When Zn₃V₂O₈ in No. 2 is calculated with MACE-MPA-0 (machine-learned potential) (remark: without LO-TO splitting), the highest zone-center phonon frequency is 860 cm⁻¹.

We ran r²SCAN on SrPdPt₂O₆ in No. 65 (remark: without LO-TO splitting) and found that its highest zone-center phonon frequency is 674 cm⁻¹.

We ran rVV10 on ZrTiSnS₆ in No. 156 (same cell size and shape as ZrTiSnSe₆) (remark: without LO-TO splitting) and found that its highest zone-center phonon frequency is 318 cm⁻¹.

We ran PET-OMat-S (machine-learned potential) on Hf₃MoC₄ in No. 47 (remark: without LO-TO splitting) and found that its highest zone-center phonon frequency is 683 cm⁻¹.

When NaPtO₆I in No. 149 is calculated with r²SCAN (remark: without LO-TO splitting), the highest zone-center phonon frequency is 674 cm⁻¹.

When Ba₂MnZn₂As₂O₂ in No. 139 is calculated with PET-OMat-S (machine-learned potential) (remark: without LO-TO splitting), the highest zone-center phonon frequency is 410 cm⁻¹.

We ran PET-OMat-S (machine-learned potential) on Mg₂Cd₃HgS₆ in No. 156 (remark: without LO-TO splitting) and found that its highest zone-center phonon frequency is 359 cm⁻¹.

When ZnSe in No. 160 ((0001) biaxial strain, ε = +1%) is calculated with r²SCAN (remark: without LO-TO splitting), the highest zone-center phonon frequency is 234 cm⁻¹. Experimentally, unstrained ZnSe (zinc blende, F-43m) has a highest zone-centre phonon of 205 cm⁻¹ (powder, 300 K, Raman scattering).

We ran HSE on RbCd₂BO₃BrCl in No. 146 (remark: without LO-TO splitting) and found that its highest zone-center phonon frequency is 1257 cm⁻¹.

When LaScAl₂ in No. 225 is calculated with PET-OMAD-S (machine-learned potential) (remark: without LO-TO splitting), the highest zone-center phonon frequency is 235 cm⁻¹.

We ran GGA-PBEsol on KNaCaSn in No. 216 (remark: without LO-TO splitting) and found that its highest zone-center phonon frequency is 153 cm⁻¹.

When MgBe₂SeS₂ in No. 9 (uniaxial strain ∥ [001]: -1.2%) is calculated with SG4 (remark: without LO-TO splitting), the highest zone-center phonon frequency is 571 cm⁻¹.

We ran GGA-PBEsol on NbW2RuC4 in Cmm2 (remark: without LO-TO splitting) and found that its highest zone-center phonon frequency is 697 cm⁻¹.

When Rb₂LiInF₆ in No. 225 is calculated with WC (remark: without LO-TO splitting), the highest zone-center phonon frequency is 497 cm⁻¹.

When MgHgZn₃Te₅ in No. 160 is calculated with MACE-MPA-0 (machine-learned potential) (remark: without LO-TO splitting), the highest zone-center phonon frequency is 253 cm⁻¹.

We ran r²SCAN on KCa₂InBr₆ in No. 146 (remark: without LO-TO splitting) and found that its highest zone-center phonon frequency is 200 cm⁻¹.